Calculated properties

Compound; Symmetry; Case; Functional; Remark; Result; measured
CGe3Si3Sn; Cm, monoclinic; -; DFT-PBEsol; -; "cell parameter a 12.55 Å; lattice parameter b 3.779 Å; unit-cell parameter c 6.650 Å; crystal density 4.623 g/cm3; nearest-neighbor distance averaged over all atoms 2.196 Å; interaxial angle β in the conventional cell 99.64 degrees"; -
AgGaSeTe; Cc; -1.2% biaxial strain in the (001) plane; GLLB-SC; -; CBM effective mass 0.07 m0; -
ordered Mg0.5Zn0.5O; I4_1/amd, tetragonal; [100] axis strained uniaxially by +1%; PET-OMAD-S (machine-learned potential); -; "energy relative to the unstrained structure 0.562 meV atom⁻¹; tension-positive uniaxial stress 1.843 GPa"; -
AuBi2Ga; P3m1, trigonal; -; PET-OMat-S (machine-learned potential); -; bulk modulus K 37 GPa; -
ordered Sn0.2Si0.8; Cm, monoclinic; (001)-plane biaxial strain: +1.2%; DFT-PBE; -; computed energy gap 0.1 eV; -
Al5Co3Ru2; P-6m2, hexagonal; -; DFT (LDA); -; "mean density of states in a window of roughly ±0.2 eV centred on EF 0.889 states/eV per atom; spin polarization around the Fermi energy -6.89 %; maximum atom-resolved spin moment 0.791 μ_B"; -
orthorhombic barium titanate; -; -; rigid-ion Morse (force field); doubtful; average volume per atom 13 Å³/atom; volume = 12.87 Å³/atom (diffraction)
As2GeKNa; Ima2, orthorhombic; -; DFT-PBEsol; doubtful; CBM effective mass 0.13 m0; -
CNb2Si; R-3m, rhombohedral; P = 15 GPa; optB86b-vdW; -; "mean density of states in a window of roughly ±0.2 eV centred on EF 0.641 states/eV per atom; mean Fermi velocity ⟨vF⟩ 4.711 10⁵ m/s"; -
ordered Sn0.2Si0.8C; P3m1, trigonal; [11-20] axis strained uniaxially by +1.5%; PBE+D3(BJ); -; CBM effective mass 0.41 m0; -
S2Sc2Se; I-4m2, tetragonal; -; DFT (LDA); doubtful: the cell is unstable against strain in DFT; "elastic tensor component C11 108.1 GPa; elastic tensor component C12 44.46 GPa; elastic tensor component C13 54.16 GPa; elastic tensor component C33 168.6 GPa; elastic tensor component C44 -78.85 GPa"; -
Ca4OPSb; I4mm, tetragonal; -; HSE06@PBE; -; computed Eg (direct) 2.184 eV; -
cadmium chloride; Pnnm, orthorhombic; at the lattice parameters of CaCl2; DFT-PBEsol; without LO-TO splitting; highest phonon wavenumber at q = 0 (without LO–TO splitting) 240 cm^-1; -
FeO3SSc2; P-6m2, hexagonal; antiferromagnetic order between adjacent (0001) planes; MS2; -; "mean density of states in a window of roughly ±0.4 eV centred on EF 0.059 states/eV per atom; maximum atom-resolved spin moment 3.602 μ_B"; -
tetragonal PbTiO3; P4mm; -; SCAN; -; computed Eg (direct) 2.642 eV; -
Cd3Ti; Fm-3m, cubic; P = 8 GPa; optB88-vdW; -; average volume per atom 18 Å³/atom; -
AuIrLa2Si2; Imm2, orthorhombic; [100] axis strained uniaxially by +1.5%; optB88-vdW; -; mean density of states in a window of roughly ±0.2 eV centred on EF 0.651 states/eV per atom; -
MgRuSn4; I4/mcm; -; DFT-r2SCAN; doubtful; mean density of states in a window of roughly ±0.4 eV centred on EF 0.207 states/eV per atom; -
ordered Hf0.5Ti0.5S2; I-4m2, tetragonal; (100)-plane biaxial strain: +1.5%; PET-OMat-S (machine-learned potential); -; average volume per atom 23 Å³/atom; -
GeHfMg2O6; R3, rhombohedral; -; SevenNet-0+D3(BJ) (machine-learned potential); -; ΔEf -2.8 eV per atom; -
gadolinium oxyselenide; P-3m1, trigonal; -; DFT-PBE; -; CBM effective mass 1.62 m0; -
wurtzite MgTe; P63mc; -1% biaxial strain in the (11-20) plane; DFT-PBEsol; -; "minimum optical phonon frequency ω_min at the Γ point (imaginary modes negative) 34.93 cm^-1; average ε∞ 5.583"; -
tetragonal bismuth oxychloride; P4/nmm, tetragonal; [110] axis strained uniaxially by +3%; MACE-MPA-0+D3(BJ) (machine-learned potential); -; "energy relative to the unstrained structure 6.646 meV atom⁻¹; tension-positive uniaxial stress 3.826 GPa"; -
Hf2O10Ta3; C2/m, monoclinic; -; MACE-MPA-0 (machine-learned potential); -; average volume per atom 11 Å³/atom; -
ordered Sn0.1Si0.4Ge0.5; I-4m2, tetragonal; (001)-plane biaxial strain: +1.5%; PET-OMAD-S (machine-learned potential); -; "energy relative to the unstrained structure 3.316 meV atom⁻¹; half-trace of the in-plane stress tensor (compression negative) 1.537 GPa"; -
Al2PAs; Cm; at 1.5 GPa; DFT-PBEsol; -; hole effective mass (harmonic mean over directions) 0.295 m0; -
AgNiRu2; R-3m, rhombohedral; at the lattice parameters of Ru2NiCu; DFT-PBEsol; -; "mean density of states in a window of roughly ±0.2 eV centred on EF 1.165 states/eV per atom; mean Fermi velocity ⟨vF⟩ 3.421 10⁵ m/s; unscreened plasma energy averaged over polarisation directions 6.766 eV; ħω_p,ab 7.506 eV; c-axis unscreened plasma energy 4.967 eV; (ρλ)_avg over directions 5.503 10⁻¹⁶ Ω m²"; -
Hf4Nb3; Imm2; -; PET-OMat-S (machine-learned potential); -; average volume per atom 21 Å³/atom; -
C5Hf4W; R-3m, rhombohedral; -; DFT-PBEsol; -; average volume per atom 12 Å³/atom; -
niobium nitride; I4_1md, tetragonal; -; PET-OMat-S (machine-learned potential); -; "elastic tensor component C44 189.6 GPa; ν (Hill average) 0.232; polycrystalline longitudinal sound velocity 8.550 km s⁻¹; S-wave velocity of the polycrystalline material 5.049 km s⁻¹; Debye temperature (elastic) 746.1 K"; NbN (hexagonal epsilon-NbN, P63/mmc): Poisson's ratio = 0.272 (ceramic, 300 K, ultrasonic interferometry), longitudinal speed of sound = 8.77 km/s (ceramic, 300 K, ultrasonic interferometry), transverse speed of sound = 4.91 km/s (ceramic, 300 K, ultrasonic interferometry), Debye temperature = 738 K (ceramic, 300 K, from elastic constants, ultrasonic interferometry)
LaCeO3; P3m1; +1.6% biaxial strain in the (0001) plane; DFT-PBEsol; -; average volume per atom 16 Å³/atom; -
AlCu; R-3m, rhombohedral; -; DFT (LDA); doubtful: it includes the strain energy of another functional's geometry; energy per atom referenced to the P-1 structure 131.3 meV atom⁻¹; -